Computed values

PBEsol gives tetragonal Ta2Si (I4/mcm, No. 140) (+3% biaxial strain in the (100) plane) a mean atomic volume of 16 Å³ per atom.
CHGNet 0.3.0+D3(BJ) (machine-learned potential) predicts that rhombohedral BiSbTe3 (R3m, No. 160) (-2.25% biaxial strain in the (0001) plane) has a strain energy of 1.719 meV atom⁻¹ and an average of the two in-plane principal stresses (tension taken as positive) of -0.375 GPa.
PBEsol gives tetragonal Ca2WTeO8 (I-4, No. 82) (-3% biaxial strain in the (100) plane, other dimensions held) a computed min. direct gap of 2.868 eV.
HSE06@PBE predicts that trigonal Mg2Br3I (P3m1, No. 156) (at 2 GPa) has a computed band gap of 4.0 eV.
rigid-ion Morse (force field) predicts that a two-dimensional crystal of SnGeO4 (+1.6% uniaxial strain along a shortest lattice vector, other dimensions held) (remark: without LO-TO splitting) has an ω_max(Γ) of 785 1/cm.
HSE06@PBE gives tetragonal Pb3S2Se (I4/mmm, No. 139) a computed band gap of 0.5 eV.
PET-OMat-S (machine-learned potential) gives rhombohedral PbSiGe2 (R3m, No. 160) a mean atomic volume of 27 Å³ per atom.
PBE predicts that a two-dimensional crystal of InGaS2 (-2% biaxial strain in its plane) (remark: doubtful) has an EA of 4.1 eV.
SevenNet-l3i5 (machine-learned potential) gives CO2 (P6222) a ΔHf of -0.6 eV per atom.
PBE predicts that trigonal K2NaCl3 (P-3m1, No. 164) (-1.2% biaxial strain in the (0001) plane) (remark: without LO-TO splitting) has an ω_max(Γ) of 202 1/cm.
PBE predicts that Ge3SnTi2O9 (P4/mmm) has a ΔHf of -1.6 eV per atom.
PBEsol gives orthorhombic MnFeP2 (Pmn21, No. 31) a N(E) within ~0.2 eV of EF of 0.629 states/eV per atom, a spin polarization near EF of -50.26 % and a largest atomic spin magnetic moment of 0.741 Bohr magnetons.
PBE0 gives monoclinic NaCrP2S7 (C2, No. 5) (+2.4% biaxial strain in the (001) plane, other dimensions held) a magnetization M of 0.3 μB per atom.
PBE+D3(BJ) gives cubic Te (Pm-3m, No. 221) a N(E) within ~0.4 eV of EF of 0.561 states/eV per atom and an energy relative to the P3121 phase of 26.44 meV atom⁻¹.
PBE predicts that cubic Cu (Im-3m, No. 229) (at 9 GPa) has a mean atomic volume of 11 Å³ per atom. Measurements on Cu (Fm-3m) at ambient pressure find a volume of 11.58 Å³/atom (diffraction).
PET-OMat-S (machine-learned potential) gives trigonal InGaAsSb (P3m1, No. 156) (remark: without LO-TO splitting) an ω_max(Γ) of 203 1/cm.
PBE gives trigonal Hg2Zn6S7Se (P3m1, No. 156) (+1% biaxial strain in the (11-20) plane) an average electron effective mass of 0.11 m_0.
r2SCAN gives monoclinic CuAl3 (C2/m, No. 12) a bulk modulus B0 of 105 GPa.
WC predicts that trigonal Zn6S2Se3Te (P3m1, No. 156) (remark: doubtful: it includes the strain energy of another functional's geometry) has a ΔHf of -0.6 eV per atom.
PBEsol predicts that hexagonal PdZn3 (P-6m2, No. 187) has a bulk modulus B0 of 114 GPa.
PBE predicts that orthorhombic CaMgTi2O6 (Imm2, No. 44) has a directionally averaged hole effective mass (harmonic mean) of 1.108 m_0.
PBE predicts that tetragonal HfWO5 (I4mm, No. 107) has a computed band gap of 1.5 eV.
PBEsol+U predicts that CaBaTi2O6 (P4/mmm) has an average electron effective mass of 0.60 m_0.
PBEsol gives rhombohedral Li2MgMn3O8 (R-3m, No. 166) (+2.4% uniaxial strain along [0001], other dimensions held) a largest atomic spin magnetic moment of 2.772 Bohr magnetons, a strain energy of 2.780 meV atom⁻¹ and a uniaxial stress (tension positive) of 4.220 GPa. In the lab, unstrained Li2MgMn3O8 (cation-ordered cubic spinel, P4332) shows an ordered moment of 3 μB (powder, for Mn, 1.8 K, SQUID magnetisation isotherm up to 7 T).
PET-OMat-S (machine-learned potential) predicts that a sheet of NbWS4 has a mean 2D Young's modulus of 97.20 N/m.
SevenNet-l3i5 (machine-learned potential) gives monoclinic La2V2O9 (C2/m, No. 12) a mean atomic volume of 14 Å³ per atom.
PBE gives orthorhombic WTiO4 (Cmmm, No. 65) (+1.5% shear strain between [010] and [100]) a N(E) within ~0.2 eV of EF of 0.639 states/eV per atom, a strain energy of 0.301 meV atom⁻¹ and a shearing stress of 0.598 GPa.
HSE06@PBE gives Cd2ZnTe3 (I-4m2) a computed band gap of 1.6 eV.
WC gives a sheet of GeSb2SeTe3 (remark: doubtful) an EA of 4.8 eV.
r2SCAN gives TiTa5Ru6 (P2/m) (at 12 GPa) a longest Ta bond length in the first coordination shell of 2.891 Å and a dilatation ΔV/V of -4.082 %.
revPBE gives β-Ag2Te (remark: doubtful) a N(E) within ~0.4 eV of EF of 0.068 states/eV per atom.
PBE+D3(BJ) predicts that monoclinic ZrTiI8 (P2, No. 3) has a mean atomic volume of 38 Å³ per atom.